Simulation summary

TaNbC2 [R-3m] by isotropic Eliashberg theory in PBEsol -> isotropic Migdal–Eliashberg critical temperature 8.6 K
Sn2Pd [Fm-3m, no. 225] by DFT (PBE) -> magnetic moment 0.00 μ_B/atom
NdB4 [P4/mbm, no. 127] by r2SCAN+rVV10, from the Fermi surface -> mean intraband plasma frequency 2.99 eV
alpha-AlLiO2 by r2SCAN with independent particles and HSE06's gap, at 589 nm -> n(589 nm) 1.68 [measured: AlLiO2 (orthorhombic, Pna21): refractive index = 1.615 (at 589 nm, greatest principal value)]
Cs2Li2HfTe4 [C2/m] by hybrid DFT (HSE06) -> theoretical band gap E_g 1.15 eV
TlCd3K2 [P4332, no. 212] by DFT (r2SCAN) -> E_f -0.10 eV/atom
Sn5Nb3Cs2I [P-6m2, no. 187] by DFT (PBEsol) -> calculated density 5.37 g/cc, total density of states (TDOS) at E_F 0.51 per eV per atom
TlAu4Sr [F-43m, no. 216] by DFT (r2SCAN) -> calculated density 13.63 g/cc, energy relative to the most stable decomposition products 41 meV atom⁻¹, total density of states (TDOS) at E_F 0.71 per eV per atom
BaBr2O4 [C2/m, no. 12] by r2SCAN, of the electrons alone, at long wavelengths -> real part of the refractive index 1.869, optical anisotropy Δn 0.341
YOBr3 [Cmc21] by r2SCAN+rVV10 -> calculated density 4.28 g/cc, energy relative to the most stable decomposition products 45 meV atom⁻¹, cohesive energy per atom 4.24 eV/atom
cotunnite-type SrCl2 by hybrid DFT (HSE06) -> theoretical band gap E_g 6.73 eV [measured: SrCl2 (Fm-3m): band gap = 7.5 eV (Cl K and L2)]
Sc4GeSi3 [Pmm2, no. 25] by DFT (PBEsol) -> magnetic moment 0.00 μ_B/atom
Na2MgF4 [C2/m] by rev-vdW-DF2 -> theoretical smallest valence-to-conduction band separation at the same k-point 5.64 eV
PtNaH2 [P4/mmm, no. 123] by phonons alone in PBEsol, at 300 K -> electronic mean free path ℓ at T = 300 K 37.1 nm
LuCuSeS [P21/m] by hybrid DFT (HSE06) -> theoretical smallest valence-to-conduction band separation at the same k-point 2.41 eV
Ta2Na2O5 [P42/mmc, no. 131] by DFT (r2SCAN) -> ratio of the second-largest to the largest principal plasma energy 1, imaginary part of the interband dielectric function averaged over 800–2500 nm 0.4, spectrally averaged (700–1350 nm) volume-normalised absorption of a small nanosphere in water 40.8 μm² per μm³, spectrally averaged (400–700 nm) volume-normalised absorption of a small nanosphere in water 9.3 μm² per μm³